Crystal & Symmetry & Case & measured & Functional & Atomic volume [Å3/atom] \\
\hline
ZrAu5P & P4/mmm & - & - & r²SCAN & 18.7 \\
AgAuBr2Cl2 & P-1 & - & - & r2SCAN+D3(BJ)-ATM+SOC & 26.4 \\
Ca₂BiSb₂ & Immm & +1.2% (100) biaxial strain & - & PET-MAD-S 1.6 (machine-learned potential) & 30.9 \\
ScCuPb & F4̄3m & - & - & PET-MAD-S 1.6 (machine-learned potential) & 20.8 \\
ordered Ge₀.₄Si₀.₆ & Cm & - & - & r²SCAN & 21.1 \\
TiTa₄Mo & C2/m & -1.5% strain applied along the [100] axis & - & HSE06 & 17.4 \\
Hf₂CN₄ & P3̄m1 & - & - & r2SCAN+SOC & 12.3 \\
Ti₂PtNiGe₂ & R3m & +1% strain applied along the [0001] axis & - & SevenNet-l3i5 (machine-learned potential) & 16.4 \\
K4H3F & I4/mmm & at 6 GPa & - & WC & 16.7 \\
Cd₂Pb₂SSe₂Te & Amm2 & - & - & GGA-PBEsol & 33.3 \\
In₃Al₃NP₅ & P3m1 & - & - & GFN1-xTB (tight binding) & 22.3 \\
K₂CuIrH₆ & P3̄m1 & +1% (0001) biaxial strain & - & GGA-PBEsol & 13.9 \\
TaIrSi & F4̄3m & -2.25% (001) biaxial strain & unstrained TaIrSi (Pnma): volume = 14.64 Å³/atom (diffraction) & BLYP & 17.9 \\
Ru2Ga3 & I4/mmm & - & - & r²SCAN & 13.8 \\
CaH₂ & P4₂/mnm & - & CaH2 (Pnma): volume = 11.98 Å³/atom (diffraction) & PET-OMAD-S (machine-learned potential) & 15.2 \\
zinc-blende CdTe & F-43m & +1.6% uniaxial strain along [110] & unstrained CdTe (F-43m): volume = 34.01 Å³/atom (diffraction) & PBEsol+D3 & 33.8 \\